First-principles data

formula	symmetry	functional	remark	volume per atom [Å³/atom]	experimental value
Pt8AgAu	P2/m	r2SCAN meta-GGA	-	16	-
O4PtSn	Cmmm	DFT-LDA	-	11	-
Fe6In2PbSn3	Imm2	PET-OMat-S (machine-learned potential)	not the ground state	18	-
Ag2Pt3Ti	P2/m	PET-OMAD-S (machine-learned potential)	-	15	-
AuCoNa2O4	Amm2	r2SCAN meta-GGA	not the ground state	14	-
AsBiCeLi3	C2/m	PET-OMat-S (machine-learned potential)	-	21	-
CaGePtSi2	I4mm	MACE-MPA-0 (machine-learned potential)	-	19	-
LaZnGa3	P21/m	PET-OMat-S (machine-learned potential)	-	20	-
IrPd3	I4/mmm	PET-MAD-S 1.6 (machine-learned potential)	-	15	-
PScSr	P4/nmm	r2SCAN+SOC	-	29	-
Au3Sb2Sn	I4/mmm	PET-MAD-S 1.6 (machine-learned potential)	-	23	-
Cd3In4La4Mg4Zn	P-43m	r2SCAN+D3(BJ)+SOC	-	25	-
RbSbS2	P-1	MACE-MPA-0 (machine-learned potential)	-	32	RbSbS2 (P1): volume = 29.52 Å³/atom (diffraction)
AgF4Li3Pb4Te4	I-42m	HSE06 hybrid DFT	-	22	-
Bi2SSeTe	C2/m	PET-MAD-S 1.6+D3(BJ) (machine-learned potential)	-	30	-
WPtNi	I4mm	r2SCAN meta-GGA	-	14	-